Simulation summary

At the PET-OMAD-S+D3(BJ) (machine-learned potential) level, BSeCl (space group Amm2) (remark: doubtful: it relaxed to a cell whose proportions differ from the given one's by over 8%) shows a lowest optical phonon at the zone centre (negative if imaginary) of 71.02 cm⁻¹. According to PET-MAD-S 1.6 (machine-learned potential), MoP₄ (space group C2/c) has a formation energy of -0.39 eV/atom. At the HSE level, BaSrCu2Sb2 (space group Imm2) shows a formation energy of -0.86 eV/atom. At the HSEsol level, ZnIn₂Se₄ (space group R3m) shows a calculated smallest direct gap of 0.695 eV. Experiment gives ZnIn2Se4 (alloy, I-42m) a smallest direct gap of 1.82 eV. According to HSE, wurtzite CdS has a density of 4.704 g/cm³, a mean distance to the nearest neighbour of 2.548 Å, a lattice constant a of 4.170 Å, a lattice constant c of 6.774 Å and a mean distance from the S site to its 4 nearest neighbours of 2.549 Å. Experimentally, it has a density of 4.82 g/cm³ (greenockite, hexagonal) and a = 4.135, c = 6.749 Å (hexagonal). At the r²SCAN level, Ta₄V₂C₃ (space group P3m1) shows a volume of 12.9 Å³/atom. At the GGA-PBEsol level, Ti₄TaV₃Mn₂ (space group Amm2) (ε_[100] = +1%, uniaxial) shows a volume of 14.1 Å³/atom. According to HSE, hcp Co (ε_[1-100] = +1%, uniaxial) (remark: doubtful: the cell isn't fully relaxed) has a volume of 12.1 Å³/atom. Experiment gives unstrained Co (P63/mmc) a volume of 11.07 Å³/atom (diffraction). At the HSE level, Zn₅S₂Se₂Te (space group R3m) shows a calculated band gap of 1.24 eV. At the DSH level, BaSr₂Te₃ (space group P-3m1) shows a calculated band gap of 2.88 eV. According to GGA-PBEsol, Ta₂O₅ (space group Pmmn) (at 20 gigapascals) has a volume of 12.8 Å³/atom. Experiment gives Ta2O5 (Pmmm) at ambient pressure a volume of 12.73 Å³/atom (diffraction). According to SevenNet-l3i5 (machine-learned potential), MoWTi₂Si₄ (space group Pmm2) has a volume of 14.9 Å³/atom.